At the DFT (PBEsol) level, chalcopyrite CuInSe2 (space group I-42d) shows an elastic constant C44 of 31.97 GPa, a Poisson's ratio (Hill average) of 0.341, a longitudinal speed of sound in a polycrystal of 4.009 km/s, a transverse speed of sound in a polycrystal of 1.972 km/s and an elastic Debye temperature of 228.1 K. When it is measured, the Poisson's ratio is 0.35 (polycrystal, 295 K, from pulse-echo speeds of sound), the longitudinal speed of sound is 4.143 km/s (polycrystal, 295 K, ultrasonic pulse-echo), the transverse speed of sound is 2.1 km/s (diamond-like, literature experiment) and the Debye temperature is 218 K (chalcopyrite).
According to PET-OMAD-S (machine-learned potential), GaAl7N4P4 (space group R3m, no. 160) has an elastic constant C44 of 44.90 GPa, a Poisson's ratio (Hill average) of 0.314, a Vickers hardness (empirical estimate) of 7.415 GPa, a longitudinal speed of sound in a polycrystal of 7.720 km/s, a transverse speed of sound in a polycrystal of 4.018 km/s and an elastic Debye temperature of 543.2 K.
At the PET-OMat-S (machine-learned potential) level, Li4SrAs2 (space group R-3m, no. 166) shows an elastic constant C44 of 26.24 GPa, a Poisson's ratio (Hill average) of 0.157, a longitudinal speed of sound in a polycrystal of 5.001 km/s, a transverse speed of sound in a polycrystal of 3.191 km/s and an elastic Debye temperature of 388.7 K.
According to PET-OMat-S+D3(BJ) (machine-learned potential), NaLi2ScP2 (space group P-3m1, no. 164) has an elastic constant C44 of 58.49 GPa, a Poisson's ratio (Hill average) of 0.132, a longitudinal speed of sound in a polycrystal of 6.847 km/s, a transverse speed of sound in a polycrystal of 4.459 km/s and an elastic Debye temperature of 585.2 K.